Simulation summary

1. yttrium orthoniobate (space group P-4m2), P = 12 GPa: GW (G₀W₀@PBE) theoretical bandgap energy 2.66 eV [experiment: YNbO4 (C2/c) at ambient pressure: band gap = 4.1 eV (powder, absorption edge and luminescence excitation)]